Computed values

compound	space group	system	functional	mean atomic volume [Å³/atom]	experiment
TaHf$_3$Se$_7$Te	P3m1	-	r²SCAN+rVV10	25	-
Heusler SnCuNi$_2$	-	(111) plane strained biaxially by -1%	SG4	13	unstrained SnCuNi2 (Fm-3m): volume 13.05 Å³/atom (diffraction)